| formula | space group | case | method | remark | result | experimental value |
|---|---|---|---|---|---|---|
| AgRuTi4 | P4/mmm, #123 | - | DFT (PBEsol) | - | theoretical energy band gap 0.0 eV | - |
| Mn2ZnTe4 | I4_1/amd, #141 | Ga_Zn defect, 1 in 4 | HSE06 hybrid DFT | - | density of states N(E) averaged over approximately E_F ± 0.4 eV 0.296 states/eV per atom; spin polarisation near the Fermi level 92.56 %; net spin magnetisation per cell 33 μB; largest atomic spin magnetic moment 4.469 μB | - |
| Cu2NiSiO5 | C2/m | - | DFT (PBEsol) | doubtful: the moment doesn't fit the electron count, so bands are partly filled on this k-mesh | density of states N(E) averaged over approximately E_F ± 0.4 eV 0.305 states/eV per atom; spin polarisation near the Fermi level -12.92 %; largest atomic spin magnetic moment 1.554 μB | - |
| (110) Pt4Ta surface | I4/m, #87 | 13.3 Å film | DFT (PBEsol) | - | theoretical energy band gap 0.0 eV | - |
| Rh3W | P6_3/mmc, #194 | Sr_Rh defect, 5.56% Sr | DFT (PBEsol) | - | density of states N(E) averaged over approximately E_F ± 0.4 eV 0.773 states/eV per atom | - |
| In2Se (diindium selenide) | P6_3/mmc, #194 | (0001)-oriented surface, 5.6 Å film | DFT (PBEsol) | - | surface energy per unit area 0.3 J m-2 | - |
| NiHf2 | I4/mcm, #140 | - | DFT (PBEsol) | - | V/N 17 Å^3/atom | volume 17.95 Å³/atom (diffraction) |
| 4H-NbSe2 | P-6m2 | - | vdW-DF2 | - | density of states N(E) averaged over approximately E_F ± 0.4 eV 0.768 states/eV per atom | - |
| (100) CoFe5Mn2 surface | I4mm, #107 | 3.9 Å film | DFT (PBEsol) | doubtful | mean NN distance 2.344 Å; vertical distance between the film's topmost and bottommost nuclei 2.651 Å; shortest nearest-neighbor distance 2.308 Å | - |
| (001) In6Ti5Hf surface | Immm, #71 | 6.3 Å film | HSE06 hybrid DFT | - | theoretical energy band gap 0.0 eV | - |
| Ti3Mo2Al | P4/mmm | neutral Ti-on-Mo antisite, 24-atom cell, from the pure elements | r2SCAN meta-GGA | - | ΔE_f 0.1 eV | - |
| TiZrHf2O2 | C2/m, #12 | - | DFT (PBEsol) | - | V/N 14 Å^3/atom | - |